First-principles data

According to r²SCAN+rVV10, HgSbAsS4 [P1] has an E_form of -0.21 eV atom⁻¹.
According to phonons alone in PBEsol, at 300 K, AlLa2Si2 [Immm] has a 300 K mean free path of conduction electrons of 3.5 nm.
According to HSE06, F3Sb [P6_3] has a theoretical min. direct gap of 6.33 eV.
According to r2SCAN, Ac2BeO4 [P2_1/c] has a density ρ of 9.10 g cm⁻³ and a cohesive energy of 6.59 eV atom⁻¹.
According to a calculation of effective masses (r²SCAN on HSE06's structure, without spin-orbit coupling), O6PbSiTe [P312] has an abs(Ev↑ − Ev↓) of 0.00 eV.
According to r²SCAN+rVV10, CsF3Tl [Fm-3m] has a magnetization M of 0.00 Bohr magnetons per atom.
According to r2SCAN, O6Ra2TeZn [Fm-3m] has a density ρ of 8.67 g cm⁻³, an energy relative to competing phases of -6 meV per atom and a cohesive energy of 4.47 eV atom⁻¹.
According to r²SCAN+rVV10, α-Al2S4Zn has an average volume per atom of 17.8 Å^3/atom. Experimentally, Al2S4Zn (Fd-3m) has a volume of 17.88 Å³/atom (diffraction).
At the r2SCAN level, Au3Fe [P4/mmm] shows a spin polarization of the current (negative for minority spin) of 0.0 %, a ħω_p (minimum over directions) of 3.34 eV, a free-carrier plasma frequency along the direction where it is highest of 4.66 eV, a resistivity × mean free path (ρλ) of 13.4 10⁻¹⁶ Ω m², a ρ0λ along the optimal transport axis of 11.2 10⁻¹⁶ Ω m² and a resistivity–mean free path product along the least favorable axis of 21.6 10⁻¹⁶ Ω m².
At the PBEsol with the coupling to phonons level, Al2Pd5Sc [I4/mmm] shows an electronic specific heat coefficient γ of 4.84 mJ/(mol K²).
At the r2SCAN level, Ni3S8 [R-3] shows an E_form of -0.30 eV atom⁻¹.
At the r2SCAN level, SrMg4Si [Cmcm] shows a minimum eigenvalue of the electron-phonon resistivity tensor ρe-ph at 300 K of 10.17 micro-ohm cm, a resistivity anisotropy ρ_max/ρ_min of 20.50, an electrical resistivity due to phonon scattering at 77 K, calculated with Ziman's formula and the r2SCAN functional of 2.38 micro-ohm cm, a temperature coefficient of the phonon-limited resistivity at 300 K in r2SCAN of 0.372 % per K, a Drude mean free time of electrons at 300 K from the r2SCAN functional of 19.7 fs and a plasma energy ħω_p (r2SCAN) of 3.75 eV.
At the r2SCAN level, Ag3Mg2Sr [P6/mmm] shows an average volume per atom of 22.8 Å^3/atom.
According to r²SCAN+rVV10, Sr2CdGe3N6 [I-42d] (no spin) has a density ρ of 5.90 g cm⁻³ and a cohesive energy of 4.39 eV atom⁻¹.
At the r2SCAN level, MgPbPd [F-43m] shows a lowest plasma energy ħω_p over all polarisations of 7.05 eV, a solar absorptivity of a planar surface of 26 %, a negative of the ratio of the real to the imaginary part of the permittivity at 633 nm of 2.98, an optical reflectivity at a wavelength of 633 nm of 84 %, a light transmittance τv of a layer of thickness 10 nm under daylight illumination of 65 % and a polarised reflectance contrast ΔR at 633 nm of 0 points.
At the a learned potential level, CdInNi3S2 [R-3m] (pair: Cd In) shows an energy change ΔE for the most favourable interchange of two atoms with a machine-learned force field of 0.01 eV and a relative energy of the lowest alternative ordering in a small cell (MLIP) of -4 meV per atom.